Crystal  Symmetry  System  Method  Remark  Result  measured
iron bismuth selenide FeBi2Se4  No. 166  freestanding sheet, thickness of 2 layers  LDA  -  magnetization M 0.6 μ_B/atom  -
Si3H  -  freestanding sheet, outermost H replaced by F  r²SCAN  -  ionization energy 6.9 eV  -
CoNiAl5  Cm  (010) surface, 7.0 Å film  MACE-MPA-0 (machine-learned potential)  -  γ_surf 1.2 J/m²  -
ordered Hf0.5Zr0.5S3  No. 6  freestanding sheet, thickness of 2 layers  PBE0@PBE  doubtful  ionization energy 6.9 eV  -
Sn4S3O5  No. 1  -  r²SCAN  doubtful: it includes the strain energy of another functional's geometry  formation energy from the elements -1.1 eV/atom  -
lithium tantalum niobium oxide Li4TaNb3O12  No. 146  -  PBEsol  -  hole effective mass (harmonic mean over directions) 2.143 mₑ; energy of mixing ΔE_mix (reference states: LiNbO3 and LiTaO3, both in space group R3c) 1.276 meV per atom  -
ordered Mg0.8Zn0.2S(1 0 0) surface  No. 12  film 21.2 angstroms in thickness  PBE  -  electron affinity χ 3.7 eV  -
rhombohedral Bi2Se3  No. 166  -  PBE+D3(BJ)  -  a 4.144 Å; lattice parameter c 28.42 Å  a = 4.139, c = 28.634 Å (tetradymite, single crystal, hexagonal setting, single-crystal XRD)
tantalum lead selenide TaPbSe2  No. 187  W_{Ta} defect, 11.1% W doping  r²SCAN  -  a 3.458 Å; lattice parameter c 9.425 Å; average nearest-neighbor distance at the 6-coordinate dopant site 2.560 Å; per-atom volume change ΔV/V0 -0.312 %  -
CsCl-type VFe(1 1 0) surface  -  film 6.1 angstroms in thickness  PBE  -  mean NN distance 2.420 Å; vertical distance between the film's topmost and bottommost nuclei 4.152 Å; minimum distance between any two atoms 2.340 Å  -
ZnSiAsSb  R3m  neutral As vacancy, 28-atom cell, from the pure elements  PBEsol  -  formation enthalpy 2.1 eV  -
MgCdSSe  P3m1  (11-20) surface, 12.5 Å film  RPBE+D3  doubtful: it includes the strain energy of another functional's geometry  γ_surf 0.5 J/m²  -
WTiMoS6  P3m1  As substituting for S (site 5 of 6), 16.7% As  optB88-vdW  -  density of states within about 0.4 eV of the Fermi energy 0.523 states/eV per atom  -
In5P3Bi2(1 0 0) surface  No. 119  film 4.4 angstroms in thickness  MACE-MPA-0 (machine-learned potential)  -  γ_surf 0.3 J/m²  -
ordered KCl0.5Br0.5(11-20) surface  No. 166  film 9.0 angstroms in thickness  HSE06@PBE  -  ionization energy 6.6 eV  -
ordered SbCl1.5I1.5  No. 157  -  PBE+D3(BJ)  -  shear modulus (VRH average) 5.97 GPa; polycrystalline Young's modulus (Hill) 15.14 GPa; elastic stiffness coefficient c11 28.84 GPa; elastic stiffness coefficient c12 9.69 GPa; elastic stiffness coefficient c13 3.20 GPa  -
BaSrNbTiO6  No. 129  -  PBEsol  -  density of states within about 0.4 eV of the Fermi energy 0.197 states/eV per atom  -
PtPdGeSi  No. 26  -  PBE  -  volume 16 Å³/atom  -
Al2SeS  R3m  sheet, 2 layers  r2SCAN+D4  -  electron affinity χ 4.0 eV  -
Ge3Sb2Se6  No. 8  Sn_{Sb} defect (site 1 of 2), on 1 of 6 sublattice sites  PET-OMat-S (machine-learned potential)  doubtful: it includes the strain energy of another functional's geometry  energy of substitution -0.7 eV  -
rock-salt InN  No. 225  -  PET-MAD-S 1.6 (machine-learned potential)  -  K0 187 GPa  bulk modulus 163 GPa (rock-salt, high-pressure phase, zero-pressure value, energy-dispersive XRD)
Zr2NbCN2(0 1 0) surface  No. 44  film 4.5 angstroms in thickness  r²SCAN  -  density of states within about 0.2 eV of the Fermi energy 0.413 states/eV per atom  -
B2 YRh  Pm-3m  neutral Y vacancy, 32-atom cell  r²SCAN  -  density of states within about 0.4 eV of the Fermi energy 0.423 states/eV per atom  -
CuPt-type In0.5Al0.5P  -  -  PET-MAD-S 1.6 (machine-learned potential)  -  volume 23 Å³/atom  -